Calculated properties

When P4O10 (R3c) is measured, a = 10.31, c = 13.3 Å (metastable rhombohedral, hexagonal axes).
Task: estimate the DFT (r2SCAN) result for hexagonal P4O10.
Answer: unit-cell parameter a 10.610 Å and unit cell dimension c 13.567 Å

As measured, BaSi2O5 (Pnma) has a volume of 15.05 Å³/atom (diffraction).
Q: What does PBE+D3 give for orthorhombic BaSi2O5?
A: The average volume per atom is 15.1 A^3/atom.

Experimentally, ZrGeTe4 (Cmc21) has a volume of 29.04 Å³/atom (150 K, diffraction).
Task: estimate the LAK result for orthorhombic ZrGeTe4 (space group Cmc21).
Answer: average volume per atom 33.6 A^3/atom

In the lab, IrSb3 (Im-3) shows a volume of 24.73 Å³/atom (diffraction).
Q: What does HSEsol give for skutterudite IrSb3?
A: The average volume per atom is 24.4 A^3/atom.

In experiments on Ba2MgWO6 (Fm-3m), the highest zone-centre phonon is 812 cm⁻¹ (powder, Raman).
Task: estimate the PBE+U result for double perovskite Ba2MgWO6 (remark: without LO-TO splitting).
Answer: ω_max(Γ) 782 cm^-1

Task: estimate the HSE06+D3 result for sursassite (Mn2Al3Si3O11(OH)3) (remark: D3 may have made this false).
Answer: m_spin(Mn) 4.26 Bohr magnetons

Task: estimate the hybrid DFT (HSE06) result for NiTa2O6 (space group P42/mnm) (remark: in its own antiferromagnetic order).
Answer: total magnetic moment per atom 0.00 Bohr magnetons per atom

Task: estimate the revPBE+D3 result for xenotime TbPO4.
Answer: compression modulus 144 GPa